Benchmark for rutile-type TeO2

Lattice constant c: expt.: 3.778 Å (diffraction) | calculated: GGA-PBEsol 3.388 Å; GGA-PBE 3.421 Å
Lattice constant a: expt.: 4.799 Å (diffraction) | calculated: GGA-PBE 5.096 Å; GGA-PBEsol 5.047 Å
Volume: expt.: 14.50 Å³/atom (diffraction) | calculated: GGA-PBE 14.81 Å³/atom; r2SCAN+D3(BJ) 14.3 Å³/atom; GGA-PBEsol 14.39 Å³/atom; SevenNet-l3i5 (machine-learned potential) 14.79 Å³/atom; PET-OMAD-S (machine-learned potential) 14.73 Å³/atom; PET-OMat-S (machine-learned potential) 14.78 Å³/atom; r²SCAN 14.47 Å³/atom; r2SCAN+rVV10 14.36 Å³/atom; HSE06 14.29 Å³/atom; SevenNet-0 (machine-learned potential) 14.77 Å³/atom; MACE-MPA-0 (machine-learned potential) 15.04 Å³/atom; PBEsol+D3(BJ) 14.04 Å³/atom